cubic RbMnF$_{3}$
functional: PBEsol+U
remark: on the crystal relaxed again in that, with a U of 3.9 eV on Mn
static dielectric constant: 9.3
experiment: static permittivity = 7.1 (single crystal, infrared reflectivity at room temperature)

B1 LiBr
functional: revPBE
static dielectric constant: 24.5
experiment: static permittivity = 12.8 (NaCl structure, 200 K)

I1 K1 O4 (I4$_{1}$/a)
functional: RPBE
static dielectric constant: 7.5
experiment: static permittivity = 5.09 (scheelite structure, polycrystal, 298 K)

O8 Te3 Zn2 (C2/c)
functional: r2SCANh
static dielectric constant: 16.3
experiment: static permittivity = 16.2 (ceramic, at 4.9 GHz)